Calculated properties

At the GFN1-xTB (tight binding) level, CoNi3Si8 [Cmmm] (+4.5% uniaxial strain along [010]) shows a volume of 15 Å³ per atom.

According to PET-MAD-S 1.6 (machine-learned potential), YPt2CdP [P4/nmm, tetragonal] (remark: doubtful: it relaxed to a cell whose proportions differ from the given one's by over 8%) has a volume of 20 Å³ per atom.

At the CHGNet 0.3.0 (machine-learned potential) level, rock-salt lithium chloride shows a volume of 17 Å³ per atom. In experiments on LiCl (Fm-3m), the volume is 17.00 Å³/atom (diffraction).

At the r2SCAN meta-GGA level, TiSnSi2O8 [C2, monoclinic] (remark: doubtful: the cells may differ in a second way, such as a distortion that only some of them made, so their differences needn't come from the stated change) shows a volume of 19 Å³ per atom.

At the DFT (PBEsol) level, TiTaWSi6 [P2, monoclinic] (-1.5% uniaxial strain along [001]) shows a volume of 14 Å³ per atom.

According to SevenNet-0 (machine-learned potential), HfZrGe2O8 [C2/m, monoclinic] has a volume of 12 Å³ per atom.

According to PBE+D3(BJ), Sn4S5Se3 [Cm, monoclinic] (Cm order with 50% unlike pairs) has a volume of 24 Å³ per atom.

According to PET-MAD-S 1.6 (machine-learned potential), AlInGa2O6 [P-3m1, trigonal] (-0.5% biaxial strain in the (0001) plane) has a volume of 11 Å³ per atom.

According to DFT (PBEsol), Cd2BeS3 [P3m1, trigonal] has a volume of 21 Å³ per atom.

At the r2SCAN meta-GGA level, SrTl [Pm-3m, cubic] (+2.4% biaxial strain in the (001) plane) shows a volume of 35 Å³ per atom. Experimentally, unstrained SrTl (Pm-3m) has a volume of 32.92 Å³/atom (diffraction).

At the DFT (PBEsol) level, PNbAs2I2 [Imm2] shows a volume of 26 Å³ per atom.

At the DFT-LDA level, B1 gallium nitride (at 10 GPa) shows a volume of 9 Å³ per atom. Experiment gives GaN (P63mc) at ambient pressure a volume of 11.52 Å³/atom (diffraction).

According to DFT (PBE), PtFe5 [Cmmm, orthorhombic] has a volume of 13 Å³ per atom.

According to DFT (PBE), TaNb3N4 [R-3m, rhombohedral] (at 2 GPa) has a volume of 11 Å³ per atom.

According to DFT (PBE), Ge3SiO8 [Cc, monoclinic] has a volume of 9 Å³ per atom.

According to DFT (PBEsol), boron nitride [Fm-3m, cubic] has a volume of 5 Å³ per atom. When BN (F-43m) is measured, the volume is 5.91 Å³/atom (diffraction).

According to MACE-MPA-0 (machine-learned potential), Co3NiFe4 [Im-3m] (-3% uniaxial strain along [001]) has a volume of 12 Å³ per atom.

At the PET-OMat-S (machine-learned potential) level, ScIn2GaN4 [Cmmm, orthorhombic] (+1.5% uniaxial strain along [001]) shows a volume of 12 Å³ per atom.

At the rigid-ion Morse (force field) level, tetragonal perovskite barium titanate (+2% biaxial strain in the (110) plane) (remark: doubtful) shows a volume of 13 Å³ per atom. Measurements on unstrained BaTiO3 (P4mm) find a volume of 12.81 Å³/atom (298 K, diffraction).

At the PET-OMAD-S (machine-learned potential) level, rutile TiO2 [P42/mnm] shows a volume of 10 Å³ per atom. In experiments on it, the volume is 10.39 Å³/atom (diffraction).

At the DFT (PBE) level, K2AgTlI6 [Fm-3m, cubic] (at 2 GPa) shows a volume of 40 Å³ per atom.

According to DFT-LDA, In3N2As [P3m1, trigonal] has a volume of 18 Å³ per atom.

At the WC level, B1 cesium hydride shows a volume of 31 Å³ per atom. Measurements on it find a volume of 32.40 Å³/atom (diffraction).

At the MACE-MPA-0 (machine-learned potential) level, Ni2CuSn [P3m1] (-3% biaxial strain in the (0001) plane) shows a volume of 13 Å³ per atom. In the lab, unstrained Ni2CuSn (Fm-3m) shows a volume of 13.05 Å³/atom (diffraction).

According to DFT (PBE), NaLiTiCoO4 [Cm, monoclinic] has a volume of 10 Å³ per atom.

At the DFT (PBEsol) level, LaNi2ZnSi [I4mm, tetragonal] shows a volume of 16 Å³ per atom.

According to r2SCAN meta-GGA, BaSrHf2O6 [P4/mmm] (at 9 GPa) has a volume of 13 Å³ per atom.

At the MACE-MPA-0 (machine-learned potential) level, CoMn3Te4 [C2/m, monoclinic] shows a volume of 22 Å³ per atom.

At the Vashishta (force field) level, low quartz (silica) shows a volume of 13 Å³ per atom. As measured, it has a volume of 12.56 Å³/atom (298 K, diffraction).

According to rev-vdW-DF2, MoReSe4 [P-6m2, hexagonal] has a volume of 20 Å³ per atom.

According to DFT (PBE), BaCu [P63/mmc, hexagonal] (+1.2% biaxial strain in the (11-20) plane) has a volume of 37 Å³ per atom.

At the DFT (PBE) level, NaTl-type lithium aluminide shows a volume of 16 Å³ per atom.